Calculated properties

| Crystal | Space group | System | Method | Remark | Result | measured |
|---|---|---|---|---|---|---|
| cubic PdHf<sub>2</sub> | Fm-3m, cubic | - | r2SCAN | - | lowest zone-centre optic mode frequency (negative when imaginary) 135.2 1/cm | - |
| cubic ScMg<sub>3</sub> | Pm-3m, cubic | on the lattice of ScIn3 | PBE | - | VRH Poisson's ratio 0.330 | - |
| trigonal KAgI<sub>2</sub> (potassium diiodoargentate) | P-3m1, trigonal | - | PBEsol | - | lowest zone-centre optic mode frequency (negative when imaginary) 51.88 1/cm | - |
| rhombohedral SrAl<sub>2</sub>HfO<sub>6</sub> | R32, rhombohedral | - | LDA | - | electron effective mass m* 0.73 mₑ | - |
| tetragonal CoNi<sub>3</sub>Ge<sub>2</sub>Si<sub>2</sub> | P4mm, tetragonal | - | SCAN | doubtful: it includes the strain energy of another functional's geometry | formation energy -0.30 eV/atom | - |
| monoclinic CaZnCl<sub>4</sub> | P2/m, monoclinic | - | SevenNet-0+D3(BJ) (machine-learned potential) | - | formation energy -1.91 eV/atom | - |
| monoclinic Ge<sub>3</sub>Si<sub>2</sub>C<sub>3</sub> | Pm, monoclinic | +2.4% biaxial strain in the (100) plane | PBEsol | doubtful | strain-induced change in total energy 10.73 meV per atom | - |
| cubic niobium-tin | - | - | revPBE | doubtful: the average over energy may be far from the value at the Fermi level itself, and can even change the other way | average DOS within approximately ±0.2 eV of the Fermi level 1.483 states/eV per atom | - |
| Ga4TeSeS2 | P3m1 | - | PET-OMat-S+D3(BJ) (machine-learned potential) | - | bulk modulus K 31 GPa | - |
| zinc-blende InP | F-43m | +3% biaxial strain in the (001) plane | PBEsol0 | - | computed minimum direct band gap 1.562 eV | unstrained InP (F-43m): band gap 1.34 eV (298 K) |
| xenotime YPO4 | I41/amd | - | PBEsol | - | lowest zone-centre optic mode frequency (negative when imaginary) 112.2 1/cm; mean high-frequency relative permittivity 3.349; isotropically averaged refractive index n(λ → ∞) 1.830; Δn (n<sub>e</sub> − n<sub>o</sub>) 0.111 | refractive index 1.72, size of the birefringence 0.095 (xenotime, at 589 nm) |
| Tm2Mn3Sn5 | Cmc21 | - | PBE | - | unit-cell parameter a 4.379 angstrom; cell parameter along the b axis 26.91 angstrom; length of lattice vector c 7.368 angstrom | - |
| tetragonal ZrTiCo<sub>2</sub>Bi<sub>2</sub> | P-4m2, tetragonal | - | BLYP | - | formation energy -0.31 eV/atom | - |
| cubic Ag (silver) | Fm-3m, cubic | - | PBEsol | - | atomic volume 16.7 Å³ per atom | volume 16.87 Å³/atom (diffraction) |
| orthorhombic PHF<sub>2</sub> | P2<sub>1</sub>2<sub>1</sub>2<sub>1</sub>, orthorhombic | +2% biaxial strain in the (001) plane | r2SCAN+D3(BJ) | doubtful | hole eff. mass (directional harmonic avg.) 1.329 mₑ | - |
| Al3AsBi2 | P3m1 | - | PET-OMat-S (machine-learned potential) | without LO-TO splitting | maximum zone-center phonon frequency (no LO-TO splitting) 333 1/cm | - |
| cubic lanthanum aluminate | Pm-3m, cubic | -1% uniaxial strain along [110] | PBE | doubtful | hole eff. mass (directional harmonic avg.) 0.920 mₑ | - |
| ZrTiN | Cmmm | -2% uniaxial strain along [010] | PBE | - | average DOS within approximately ±0.2 eV of the Fermi level 0.524 states/eV per atom; strain-induced change in total energy 6.078 meV per atom; longitudinal stress in uniaxial tension (+) or compression (−) -6.927 GPa | - |
| GeBiGaTe4 | R3m | +2% biaxial strain in the (0001) plane | rev-vdW-DF2 | doubtful | average DOS within approximately ±0.2 eV of the Fermi level 0.267 states/eV per atom | - |
| Ru2NiAg | R-3m | - | LDA | - | average DOS within approximately ±0.2 eV of the Fermi level 1.327 states/eV per atom; average Fermi velocity 3.075 10⁵ m/s | - |
| monoclinic Ga<sub>2</sub>AlInAsBi<sub>3</sub> | Cm, monoclinic | +2% uniaxial strain along [010] | r2SCAN | doubtful | average DOS within approximately ±0.2 eV of the Fermi level 0.037 states/eV per atom | - |
| monoclinic Pt<sub>3</sub>Fe | C2/m, monoclinic | - | PBE | not the ground state | average DOS within approximately ±0.2 eV of the Fermi level 1.064 states/eV per atom; average Fermi velocity 3.393 10⁵ m/s; spin polarization ratio near the Fermi energy -31.98 %; largest local magnetic moment (spin contribution) 3.225 Bohr magnetons | Pt3Fe (Pm-3m): ordered moment 3.3 μB (for Fe, neutron diffraction) |
| monoclinic MnFe<sub>7</sub> | P2/m, monoclinic | +2% biaxial strain in the (001) plane | PBE | - | magnetic moment per atom 2.05 μB/atom | - |
| trigonal PdNi<sub>2</sub> | P-3m1, trigonal | - | EAM (force field) | - | elastic stiffness c44 47.11 GPa | - |